{"formula": "hexagonal LiZnSb", "xc": "DFT (r2SCAN)", "electron effective mass in the lightest direction [mₑ]": 0.22, "largest principal value of the conduction-band effective mass tensor [mₑ]": 0.78, "conduction-band density of states effective mass [mₑ]": 0.88, "vertical energy gap from the conduction band edge to the next band up [eV]": 0.49, "minimum CB to CB+1 separation ΔE_min around the CBM [eV]": 0.16, "smallest principal effective mass of holes [mₑ]": 0.10}
{"formula": "MgAuIn", "sg": "P-62m", "xc": "the learned potential PET-MAD, at its own relaxed structure and not DFT's", "V0 (MLIP-relaxed structure) [Å3/atom]": 20.07, "formation energy ΔEf with structures relaxed and evaluated by a machine-learned interatomic potential [eV/atom]": -0.425, "ΔE_MLIP vs. competing phases (all phases MLIP-relaxed) [meV/atom]": 2}
{"formula": "SrSnS3", "sg": "Pnma", "xc": "HSE06+D3", "calculated electronic band gap [eV]": 1.6}
{"formula": "KIO3", "sg": "P21/m", "xc": "DFT (r2SCAN)", "calculated smallest valence-to-conduction band separation at the same k-point [eV]": 3.64, "observed": "KIO3 (P1): optical gap = 4.02 eV (single crystal, 298 K, optical absorption edge)"}
{"formula": "GaBr3", "sg": "P63/mmc", "xc": "hybrid DFT (HSE06)", "calculated electronic band gap [eV]": 2.2}
{"formula": "Cs2MgSiO4", "sg": "I-4", "xc": "HSE06, on the structure from r2SCAN", "optical dielectric constant ε∞ calculated with HSE06": 2.88}
{"formula": "Li2HfF6", "sg": "P-31m", "xc": "DFT (r2SCAN)", "electronic part of the relative permittivity (εel)": 2.23, "frequency of the lowest-lying optical mode [cm^-1]": 157, "top of the phonon spectrum at Γ with the LO–TO correction applied [cm^-1]": 606, "in-phase vibration frequency of Li and its periodic replicas [cm^-1]": 369}
{"formula": "Ca3Cu2FeN4", "sg": "P-4m2", "xc": "DFT (PBEsol)", "formation enthalpy [eV/atom]": -0.6}
{"formula": "ThAl3C", "sg": "Cmcm", "xc": "DFT (r2SCAN)", "planar-surface αs [%]": 35, "plasmonic quality factor −ε1/ε2 at 532 nm": 0.28, "reflectance (532 nm) [%]": 61, "visible light transmittance of a film 10 nm thick [%]": 20, "reflectance difference between polarizations at 532 nm [points]": 14, "second-largest principal plasma energy ħω_p as a fraction of the largest": 0.89}
{"formula": "AgCuSe", "sg": "P4/nmm", "xc": "r2SCAN+rVV10", "magnetic moment per atom [Bohr magnetons per atom]": 0.0}
{"formula": "Li5Mg3Pd5Ge5", "sg": "R3m", "xc": "DFT (r2SCAN)", "photon-energy span of the optically clear window above the lowest-lying plasmon mode [eV]": 0.00, "bandwidth of hyperbolic dispersion [eV]": 0.00, "CIELAB chroma": 53, "lightness L*": 92, "redness (a*)": -11, "CIELAB yellow-blue coordinate b*": 52}
{"formula": "SrRhGe", "sg": "P4/nmm", "xc": "r2SCAN+rVV10", "magnetic moment per atom [Bohr magnetons per atom]": 0.0}
{"formula": "Li3Pt2Bi2", "sg": "P-4m2", "xc": "DFT (r2SCAN)", "magnetic moment per atom [Bohr magnetons per atom]": 0.0}
{"formula": "PbGeBr2Cl2", "sg": "Pm", "xc": "optB86b-vdW", "magnetic moment per atom [Bohr magnetons per atom]": 0.0}
{"formula": "CsTaB2O6", "sg": "Cm", "xc": "at 0 K, r2SCAN", "largest component of the clamped Pockels tensor [pm/V]": 58.95, "clamped Pockels figure of merit n³r maximised over direction [pm/V]": 348.3, "highest ratio of constant-strain n³r to relative permittivity along the field [pm/V]": 10.31}
{"formula": "Mo2BTeSe4", "sg": "P-3m1", "xc": "hybrid DFT (HSE06)", "calculated electronic band gap [eV]": 0.3}
{"formula": "Tl2GeF6", "sg": "R3", "xc": "DFT (r2SCAN)", "magnetic moment per atom [Bohr magnetons per atom]": 0.0}
{"formula": "TiNF", "sg": "Pbcm", "xc": "DFT (r2SCAN)", "electronic part of the relative permittivity (εel)": 8.25}
{"formula": "Th2Ir3Al9", "sg": "Cmcm", "xc": "r2SCAN, Reuss's bound at 300 K", "bulk modulus (Reuss bound) at 300 K calculated with r²SCAN [GPa]": 141.3}
{"formula": "MoO3·H2O", "sg": "Cmc21", "xc": "r2SCAN+rVV10", "remark": "without LO-TO splitting", "highest-frequency Γ mode without LO–TO splitting [cm^-1]": 3484}
{"formula": "NaN3", "sg": "I4/mcm", "xc": "DFT (r2SCAN)", "electronic part of the relative permittivity (εel)": 2.61, "frequency of the lowest-lying optical mode [cm^-1]": 81, "top of the phonon spectrum at Γ with the LO–TO correction applied [cm^-1]": 2207, "in-phase vibration frequency of Na and its periodic replicas [cm^-1]": 147, "observed": "NaN3 (R-3m): electronic permittivity = 2.2"}
{"formula": "Y2O2Se", "sg": "P-3m1", "xc": "DFT (r2SCAN)", "density ρ [g/cc]": 5.54, "formation energy with respect to competing phases [meV/atom]": -86, "cohesive energy per atom [eV/atom]": 6.70}
{"formula": "TiO2", "sg": "Pnma", "xc": "DFT (r2SCAN)", "mean atomic volume [Å3/atom]": 16, "observed": "TiO2 (P42/mnm): volume = 10.39 Å³/atom (300 K, diffraction)"}
{"formula": "MgAl6Te2", "sg": "P-4m2", "xc": "DFT (PBEsol)", "density ρ [g/cc]": 3.67, "density of states at the Fermi energy [per eV per atom]": 0.33}
{"formula": "BeReN3", "sg": "Cc", "case": "temperature: 300, grain: 50", "xc": "Boltzmann equation in PET-MAD, on a structure that the potential relaxed and DFT didn't", "ratio of coherences' conductivity κC to total lattice thermal conductivity at 300 K (Boltzmann equation, machine-learned force field) [%]": 1, "fraction of the scattering of heat-carrying phonons arising from four-phonon (4ph) processes at 300 K in a Boltzmann transport calculation with a machine learning interatomic potential (MLIP) [%]": 8, "phonon mean free path at which the normalized cumulative κL reaches 0.5 (BTE with an MLFF, T = 300 K) [nm]": 48.3, "average lattice thermal conductivity at 300 K for a grain size of 50 nm (BTE, machine-learning potential) [W/m-K]": 5.28}
{"formula": "marcasite-type FeP2", "sg": "Pnnm", "xc": "DFT (r2SCAN)", "calculated smallest valence-to-conduction band separation at the same k-point [eV]": 0.90}
{"formula": "ZrSiS", "sg": "P4/nmm", "xc": "r2SCAN+rVV10, for the best-conducting or the mean polarisation", "remark": "above a zero of ε1 at 1.09 eV that is too damped to count", "lowest plasmon energy (best-conducting or mean polarization) [eV]": 19.99}
{"formula": "BeThO3", "sg": "P21", "xc": "DFT (r2SCAN)", "electronic part of the relative permittivity (εel)": 3.98}
{"formula": "TeO2", "sg": "P21/c", "xc": "DFT (r2SCAN)", "electronic part of the relative permittivity (εel)": 4.80, "observed": "TeO2 (alpha, tetragonal paratellurite, P41212): electronic permittivity = 5.38 (single crystal, along c, 300 K, FT-IR reflectance)"}
{"formula": "tetragonal PbTiO3", "sg": "P4mm", "xc": "DFT (r2SCAN)", "mean atomic volume [Å3/atom]": 13, "observed": "volume = 12.67 Å³/atom (158 K, diffraction)"}
{"formula": "hexagonal Y(OH)3", "sg": "P63/m", "xc": "DFT (r2SCAN)", "formation enthalpy [eV/atom]": -2.1, "observed": "formation enthalpy = -338 kcal/mol"}
{"formula": "Ba3Zr2Te2S5", "sg": "I4/mmm", "xc": "hybrid DFT (HSE06)", "calculated smallest valence-to-conduction band separation at the same k-point [eV]": 0.90}